Simulation summary

Calculations on TiSi2C3 (#156) (-0.5% biaxial strain in the (10-10) plane) with HSE yield a computed energy band gap of 1.98 eV.

Calculations on chalcopyrite CuBS2 (+1.5% biaxial strain in the (100) plane) with HISS yield a computed energy band gap of 3.35 eV. In experiments on CuBS2 (I-42d), the optical gap is 3.61 eV (at an unstated temperature, by diffuse reflectance, on a powder).

Calculations on ZnAlV6 (#38) with HISS yield a computed energy band gap of 0.00 eV.

Calculations on Mg3BN3 (#123) (+2.4% uniaxial strain along [001], other dimensions held) with mBJ yield a computed energy band gap of 1.35 eV.

With HSE06+D3(BJ), we obtain for Hg2AsI2 (P-1) (at 6 GPa) a computed energy band gap of 1.26 eV.

Calculations on Ga5InAs6 (#157) (+1.5% uniaxial strain along [11-20]) with LDA yield a computed energy band gap of 0.00 eV.

With r²SCAN, we obtain for SrCd2S3 (#71) a computed energy band gap of 1.71 eV.

Calculations on Ti2Pt2Ni2InAl (P-4m2) (-1% uniaxial strain along [001]) with r²SCAN yield a computed energy band gap of 0.00 eV.